Pd8In2Bi in #123 was studied in DFT (PBEsol), where its density of states within about 0.4 eV of the Fermi energy equals 0.485 states/eV per atom.

MnPd5 in #12 was studied in r2SCAN meta-GGA (remark: not the ground state), where its calculated density equals 10.88 g/cc, its mean nearest-neighbour distance equals 2.757 Å, its unit-cell edge length a equals 4.779 Å, its b lattice parameter equals 8.331 Å, its lattice parameter c equals 4.774 Å and its interaxial angle β in the conventional cell equals 109.5 degrees.

A Se-for-S substitution in CsCuS in #63 (1 in 12) was studied in r2SCAN meta-GGA, where its computed largest gap near EF equals 1.785 eV and its computed gap between the highest occupied and lowest unoccupied levels equals 1.785 eV.

A (010)-oriented surface of Sc3RhGaAl2Sn2 in #38 (6.0 Å film) was studied in SG4, where its vacuum work function equals 3.8 eV.

The (110) surface of FePd2Zn in P4/mmm (5.9 Å film) was studied in WC, where its magnetic moment equals 0.9 μB per atom.

The neutral Si self-interstitial in Hf2ZrNi4Si4 in #12 (33-atom cell, from the pure elements) was studied in SevenNet-0 (machine-learned potential), where its defect formation enthalpy ΔHf equals 1.4 eV.

Within DFT (PBEsol), Fe5CoRh2 in I4/mmm is found to have a Fe5Rh3–Fe5Co3 mixing energy (Im-3m endmembers as reference) of 17.12 meV atom⁻¹, a G_VRH of 99.19 GPa, a Hill-averaged Young's modulus of 257.7 GPa, a largest normal-mode wavenumber at the simulation cell's Brillouin-zone center of 322.9 cm^-1, an isotropic Poisson ratio (VRH) of 0.299 and an isotropic aggregate VP of 6.104 km s⁻¹.

Within DFT-LDA, a (10-10)-oriented surface of D019 WIr3 (19.0 Å film) is found to have a computed energy gap of 0.0 eV.

Within r²SCAN+rVV10, a neutral H vacancy in SrHOI in #186 (32-atom cell, from the pure elements) is found to have a defect formation enthalpy ΔHf of 2.9 eV.

Neutral Pd on the Zr site in ZrIr2Pd in #123 (32-atom cell) was studied in DFT (PBEsol), where its density of states within about 0.4 eV of the Fermi energy equals 0.842 states/eV per atom.

Within r2SCAN meta-GGA, an Ag-for-Cd substitution in CdZn2S3 in #44 (1 in 5) is found to have a unit-cell edge length a of 3.866 Å, a b lattice parameter of 11.73 Å, a lattice parameter c of 5.601 Å, a doped-site bond distance d_avg, averaged over the 4 nearest neighbours of 2.507 Å and a change in cell volume per atom of -0.755 %.

Rb2MoWBr12 in #166 was studied in PET-OMat-S (machine-learned potential), where its volume equals 36 Å³/atom.

CsAgSiAs2 in #12 was studied in SCAN, where its computed largest gap near EF equals 0.879 eV and its computed gap between the highest occupied and lowest unoccupied levels equals 0.879 eV.

A neutral Sr vacancy (next to 12 Sr) in ordered Sr0.375Ca0.625 in #166 (32-atom cell, Ca-rich) was studied in r²SCAN+D3(BJ), where its defect formation enthalpy ΔHf equals 1.1 eV.

Within DFT (PBEsol), a two-dimensional crystal of germanium phosphide in #160 (3 layers) (remark: doubtful) is found to have a valence band maximum below the vacuum level of 5.0 eV.

A neutral Tl vacancy in Fr2NaTlF6 in #225 (40-atom cell) was studied in DFT (PBEsol), where its total spin moment per cell equals 3 μ_B.

Within r2SCAN meta-GGA, the neutral F self-interstitial in Rb2NiF5 in #123 (32-atom cell) is found to have a total spin moment per cell of 3 μ_B and a largest local magnetic moment (spin contribution) of 0.782 μ_B.

Within rev-vdW-DF2, a Ga-for-Sn substitution in calcium stannate in #148 (12.5% Ga) is found to have a total spin moment per cell of 0.999 μ_B and a largest local magnetic moment (spin contribution) of 0.098 μ_B.

A Zn-for-Pt substitution in Sc4RhPt2Pd in #166 (1 in 8) was studied in r2SCAN meta-GGA, where its density of states within about 0.4 eV of the Fermi energy equals 0.542 states/eV per atom.

Within LAK, TiVN in Cmmm (remark: doubtful: it includes the strain energy of another functional's geometry) is found to have a Ti2N–V2N mixing energy (P42/mnm endmembers as reference) of -1.013 meV atom⁻¹.

Within r²SCAN+D3(BJ), a two-dimensional crystal of RhPoAt in #12 (3 layers) is found to have a valence band maximum below the vacuum level of 4.5 eV.

Within HSEsol, a (101)-oriented surface of CuSn4 in #125 (6.4 Å film) is found to have a computed energy gap of 0.0 eV.

A (311)-oriented surface of L12 CrPt3 in #221 (3.5 Å film) was studied in vdW-DF-cx (remark: doubtful: it includes the strain energy of another functional's geometry), where its surface energy per unit area equals 2.7 J/m².

Within r2SCAN meta-GGA, Pb substituting for Na in CsRbNa2Se2 in P4mm (1 in 8) is found to have a unit-cell edge length a of 4.926 Å, a lattice parameter c of 8.270 Å, a doped-site bond distance d_avg, averaged over the 4 nearest neighbours of 3.169 Å and a change in cell volume per atom of 2.873 %.

A (110)-oriented surface of RuPtP in #216 (3.9 Å film) was studied in DFT-LDA, where its vacuum work function equals 5.4 eV.

B substituting for C in Sc2RuAgC in P4/mmm (1 in 6) was studied in r2SCAN meta-GGA, where its density of states within about 0.4 eV of the Fermi energy equals 0.527 states/eV per atom.

Within DFT (PBEsol), Ba4Rh2AgAuN2 in #139 is found to have a density of states within about 0.4 eV of the Fermi energy of 0.392 states/eV per atom, a G_VRH of 29.99 GPa, a Hill-averaged Young's modulus of 78.11 GPa, a largest normal-mode wavenumber at the simulation cell's Brillouin-zone center of 787.5 cm^-1, a Ba2RhAgN–Ba2RhAuN mixing energy (P4/mmm endmembers as reference) of -0.279 meV atom⁻¹ and an isotropic Poisson ratio (VRH) of 0.302.

Ag substituting for Ir in IrNiCu2Al4 in Cmm2 (1 in 4) was studied in HSE06 hybrid DFT, where its substitutional energy equals 3.2 eV.

tantalum dioxyfluoride in #46 was studied in DD-r²SCANH, where its computed largest gap near EF equals 4.837 eV and its computed gap between the highest occupied and lowest unoccupied levels equals 4.837 eV. In experiments on TaO2F (perovskite-type with empty A site, Pm-3m), the band gap is 4.1 eV (powder, diffuse reflectance).

Within optB86b-vdW, Ge substituting for Si in CoAl6Si2 in P-62m (8.33% Ge) is found to have a density of states within about 0.4 eV of the Fermi energy of 0.262 states/eV per atom.

A (10-11)-oriented surface of Mo3N2 in #167 (6.2 Å film) was studied in PET-OMAD-S (machine-learned potential), where its surface energy per unit area equals 2.2 J/m².

Within OFR2, a neutral Hf vacancy (15-fold site) in Hf5AlSn2 in C2/c (32-atom cell) is found to have a density of states within about 0.4 eV of the Fermi energy of 0.825 states/eV per atom.